First-principles data

compound	symmetry	system	theory	remark	result	observed
InCuSe	No. 67	-	DFT-LDA	-	density ρ 5.035 g cm⁻³; mean NN distance 2.413 Å; cell parameter a 5.607 Å; unit cell dimension b 10.35 Å; c-axis length 5.850 Å; average Se-site bond length (2 nearest neighbors) 2.218 Å	-
Mg3ZnSn2O8	No. 166	+0.8% [0001] uniaxial strain	DFT (PBEsol)	doubtful	directionally averaged hole effective mass (harmonic mean) 1.868 m0	-
Sr2CoWS6	No. 225	under an applied pressure of 8 GPa	rVV10	-	largest on-site spin moment 0.741 μB	-
Y3TlZnP4	No. 215	-0.8% equibiaxial strain in (001)	HSE06@PBE	-	calculated smallest direct gap 2.231 eV	-
perovskite rubidium manganese fluoride	-	-1% equibiaxial strain in (001)	DFT (PBEsol)	-	largest on-site spin moment 4.076 μB; E_strain 1.321 meV per atom; mean in-plane normal stress in the tension-positive convention -1.345 GPa	-
KMgSb	No. 129	at the lattice parameters of KMgBi	LAK	-	calculated smallest direct gap 1.585 eV	-
Cs2PtC2	No. 164	(10-10) biaxial strain, ε∥ = -2.25%, ε⊥ = 0	DFT (r2SCAN)	doubtful	directionally averaged hole effective mass (harmonic mean) 0.308 m0	-
CoFe	No. 187	uniaxially strained by +2% along [0001], zero transverse strain	DFT (PBEsol)	doubtful	electronic density of states near the Fermi level (within about 0.2 eV) 1.796 states/eV per atom; average electron speed at the Fermi level 2.525 10⁵ m/s; E_strain 7.101 meV per atom; applied uniaxial stress (σ > 0 for tension) 11.04 GPa	-
tungsten disulfide	No. 194	at the lattice parameters of WSe2	rVV10	without LO-TO splitting	highest optical phonon frequency at Γ 390 cm^-1	WS2 (P63/mmc): highest zone-centre phonon 438 cm⁻¹ (at 300 K, by infrared reflectance, on a pressed pellet)
Zr5C2N3	No. 12	-	DFT (PBE)	-	electronic density of states near the Fermi level (within about 0.2 eV) 0.280 states/eV per atom	-
ordered CdSe0.75S0.25	No. 215	(001) biaxial strain, ε∥ = +1%, ε⊥ = 0	DFT (PBE)	-	calculated smallest direct gap 0.533 eV	-
TiYAl2O6	No. 123	-	optB88-vdW	-	net magnetic moment μ 0.10 μ_B/atom	-
NaSb	No. 14	-1.5% [100] uniaxial strain	DFT (PBE)	-	longest Sb–X distance (X = first-shell neighbor) 3.385 Å; strain averaged over the two transverse directions 0.529 %	-
rock-salt lanthanum monotelluride	-	-	DFT (PBEsol)	-	V/N 32.6 Å³/atom	volume 32.91 Å³/atom (diffraction)
Fe3PdN	Pm-3m	-	DFT-LDA	-	electronic density of states near the Fermi level (within about 0.2 eV) 1.188 states/eV per atom; near-EF spin polarization -34.20 %; largest on-site spin moment 2.216 μB	-
Ge2HfTiO6	No. 38	-	MACE-MPA-0 (machine-learned potential)	without LO-TO splitting	highest optical phonon frequency at Γ 656 cm^-1	-
LaPd2As2	I4/mmm	+2% biaxial strain in the (001) plane	DFT-LDA	-	electronic density of states near the Fermi level (within about 0.2 eV) 0.319 states/eV per atom; E_strain 5.836 meV per atom; mean in-plane normal stress in the tension-positive convention 2.396 GPa	-
LaYGa2O6	No. 121	at the lattice parameters of LaYAl2O6	DFT (PBEsol)	-	mean NN distance 1.990 Å; average Ga-site bond length (6 nearest neighbors) 1.908 Å	-
Ti2Ni2AlP	R3m	-	PET-OMat-S (machine-learned potential)	-	bulk elastic modulus 140 GPa	-
14H-SiC	P3m1	-1.6% biaxial strain in the (0001) plane	PBE+D3(BJ)	-	me* 0.49 m0	unstrained SiC (alpha, wurtzite, P63mc): electron mass 0.6 m_e (300 K)
CsTlIBr	No. 123	-	PBE+rVV10L	doubtful: it includes the strain energy of another functional's geometry	E_f -1.30 eV atom⁻¹	-
PdNi3GeSi	No. 156	-	DFT (PBEsol)	-	out-of-plane (c-axis) ρλ product 11.49 10⁻¹⁶ Ω m²	-
K3InCl6	Fm-3m	-	DFT-LDA	-	me* 0.43 m0	-
ordered Ge0.125Si0.875C	No. 6	-	TPSS	doubtful: it includes the strain energy of another functional's geometry	E_f -0.27 eV atom⁻¹	-
GeBi3SbTe7	No. 156	-	hybrid DFT (HSE06)	-	calculated energy gap 0.62 eV	-
GaAlN2	P3m1	-0.75% uniaxial strain along [11-20]	PET-MAD-S 1.6 (machine-learned potential)	-	E_strain 0.582 meV per atom; applied uniaxial stress (σ > 0 for tension) -2.345 GPa	-
BiTiO3	No. 221	under an applied pressure of 4 GPa	DFT (PBEsol)	-	V/N 11.9 Å³/atom	-
gallium(III) sulfide	No. 167	at the lattice parameters of In2S3	DFT (PBE)	without LO-TO splitting	highest optical phonon frequency at Γ 243 cm^-1	unstrained Ga2S3 (Cc): highest zone-centre phonon 411 cm⁻¹ (powder, infrared spectroscopy)
ordered Mg0.5Zn0.5O	No. 122	-0.5% equibiaxial strain in (100)	MACE-MPA-0 (machine-learned potential)	-	V/N 12.2 Å³/atom	-
TiCo2Al	No. 123	-1.5% [001] uniaxial strain	EAM (force field)	doubtful: it relaxed to a cell whose proportions differ from the given one's by over 8%	V/N 13.9 Å³/atom	-
GeSc4Te7	No. 164	-	rVV10	-	calculated energy gap 0.51 eV	-
alpha-NaVO3	C2/c	+0.5% biaxial strain in the (100) plane	DFT (PBEsol)	-	V/N 14.2 Å³/atom	unstrained NaVO3 (Cc): volume 13.74 Å³/atom (diffraction)